- rhombohedral CuMnS₂ in R-3m: PBEsol formation energy -0.41 eV/atom
- tetragonal YCr₄Al₈ in I4/mmm: PBE volume 15.5 Å³/atom
- monoclinic Li₂TiO₃ in C2/c, (001) plane strained biaxially by -2.4%: CHGNet 0.3.0 (machine-learned potential) energy relative to the unstrained cell 6.177 meV/atom, mean in-plane stress, positive in tension -4.773 GPa
- tetragonal RuCoPtIr in P4mm, in the RuCoPtNi lattice: PBE (remark: doubtful) net magnetic moment 0.30 μB/atom
- CaGaN in P4/nmm, +0.8% biaxial strain in the (001) plane: PET-OMAD-S (machine-learned potential) energy relative to the unstrained cell 1.020 meV/atom, mean in-plane stress, positive in tension 1.297 GPa
- CaIn2Al2 in Imm2: LDA density of states within about 0.2 eV of the Fermi level 0.279 states/eV per atom
- rutile SnO₂ in P4₂/mnm: PW91 (remark: without LO-TO splitting) highest zone-center phonon frequency 723 cm-1; vs observed: highest zone-centre phonon 773 cm⁻¹ (rutile (cassiterite), Raman)
- ScSbSeTe2, sheet, -1.2% biaxial strain in its plane: PBEsol (remark: doubtful) electron affinity 4.78 eV